DFT results

When LaSeCl (Pnma) is calculated with PBEsol (remark: doubtful), the static dielectric constant is 18.2. We ran r2SCAN on K2GeBr4 (C2/m) (-1% biaxial strain in the (001) plane) and found that its volume is 31.6 Å³/atom. When Ag₄SbSn (P4/mmm) (+1% (110) biaxial strain) is calculated with HSE06 (remark: doubtful: the k-mesh, or the interpolation on it, may be too coarse; without LO-TO splitting), the highest zone-center phonon frequency is 139 cm-1. When β-O₅V₂ (P2₁/m) (+2.4% biaxial strain parallel to (001), zero out-of-plane strain) is calculated with LDA, the calculated smallest direct gap is 1.643 eV. Experimentally, unstrained O5V2 (Pmmn) has a smallest direct gap of 2.3 eV (powder, diffuse reflectance).